[r²SCAN] Eu5Ru2O12 (space group C2/m): elongation of the equilibrium shape = 1.17, flatness of the equilibrium shape = 1.1, share of the equilibrium shape on its main form of face = 43 %, mean surface energy of the equilibrium shape = 1.08 J/m², formation energy of a 5 nm particle = -2.412 eV per atom, sphericity of the equilibrium shape = 0.90
[the study of a defect (r2SCAN+rVV10, against HSE06's band edges)] β-As2Te3, interstitial Co atom: defect's formation energy in mid-gap, under the growth that favours it = 1.99 eV, interstitial's formation energy in mid-gap, from its element = 0.77 eV
[HSE] Pr7ScNb8O32 (space group C2): energy of formation = -3.20 eV/atom
[r2SCANh] Ag16CdBe7Ge8S32 (space group I-4): volume = 20.1 Å³/atom
[r²SCAN] Dy2RuGe2 (space group C2/m): bulk modulus = 106 GPa
[r²SCAN] V2Al5Ge5 (space group Cmcm): volume = 16.4 Å³/atom; vs experimental value: volume 16.61 Å³/atom (293 K, diffraction)
[r²SCAN] Ag2ZnGeTe4 (space group I-4), neutral vacant Te site, tellurium-rich environment: defect formation energy = 1.63 eV
[r²SCAN] YbAgAl2 (space group R-3m): volume = 19.5 Å³/atom
[r2SCAN+rVV10] Ca2TiN2 (space group P-3m1): calculated band gap = 0.00 eV
[r²SCAN] Fe3Co (space group P4/mmm), (112) surface plane: work function = 4.23 eV
[r²SCAN] zinc-blende BePo: surface energy of the lowest termination of (001) = 0.354 J/m²
[the study of adsorption in HSE06+D4 (starting from r2SCAN's structures)] alpha-BiNbO4, (101) surface plane: adsorption energy of CO by HSE06+D4 = -0.39 eV
[DFT-LDA] Zr3O (space group R32), interstitial F: binding energy of one added F atom = 4.03 eV, volume that one added F atom takes up = 3.6 Å³, change of the cell's net moment with one F atom added = 0.00 μB
[r²SCAN] MnZn2 (space group I41/amd), (116) surface plane (remark: on (116), O next to Mn, H to Mn and Zn): barrier to splitting adsorbed H2O in r2SCAN = 0.81 eV, barrier to splitting gaseous H2O in r2SCAN = 0.35 eV, transition-state energy for splitting H2O in r2SCAN = 0.353 eV
[r²SCAN] LiCo3Ga4 (space group Pmmm): energy of formation = -0.18 eV/atom
[the study of a defect (r2SCAN, against HSE06's band edges)] chalcopyrite CuBSe2 (space group I-42d), Si on Se's site: defect's formation energy in mid-gap, under the growth that favours it = 2.70 eV
[HSE] Mg2CdTeO6 (space group R3): energy of formation = -1.81 eV/atom
[r2SCAN+D4] Y3Zr2N4 (space group P-3m1): shear modulus = 77 GPa, Young's modulus = 197 GPa
[r²SCAN] AgSn11O24 (space group P2/m): shear modulus = 87 GPa, Young's modulus = 227 GPa
[HSE] CaBi2S2F4 (space group I4/mmm): calculated band gap = 2.83 eV
[r2SCAN+U] rhodonite (MnSiO3) (space group P-1): shear modulus = 45 GPa, Young's modulus = 118 GPa
[r2SCAN+rVV10] sillenite-type Bi12TiO20: bulk modulus = 67 GPa
[r²SCAN] Zr5Sb3O (space group P63/mcm): energy of formation = -1.22 eV/atom
[the study of adsorption in HSE06+D4 (starting from r2SCAN's structures)] Ti16C5N3 (space group Cm), (201) surface plane (remark: on one of two sides that nearly tie): adsorption energy of H by HSE06+D4 = -1.60 eV
[r²SCAN] SrPd6HgBi4 (space group P-1), (10-1) surface: surface energy = 0.57 J/m2
[r2SCAN+DMFT at 600 K with a fixed double counting, paramagnetic] MnCoAl2 (space group P4/mmm), double counting: fixed, kelvin: 600: paramagnet's gap by DMFT = 0.0 eV, largest instantaneous local moment along one axis by DMFT = 2.65 μB
[r2SCAN+D4] Sc2TeI2 (space group R-3m): shear modulus = 11 GPa, Young's modulus = 29 GPa
[HSE] Sr3CaTi4O12 (space group Pm): volume = 11.7 Å³/atom
[r2SCAN+rVV10] rock-salt LaBi: net moment = 0.00 μB/atom
[r²SCAN] HfTi4N4 (space group I4/m), interstitial B atom: binding energy of one added B atom = 0.92 eV, volume that one added B atom takes up = 3.9 Å³, change of the cell's net moment with one B atom added = 0.00 μB
[r²SCAN] Y3Rh3Ga8 (space group Immm), (001) surface plane: surface energy = 1.23 J/m2
[r²SCAN] V2O3(SO4)2 (space group C2/c): energy of formation = -1.85 eV/atom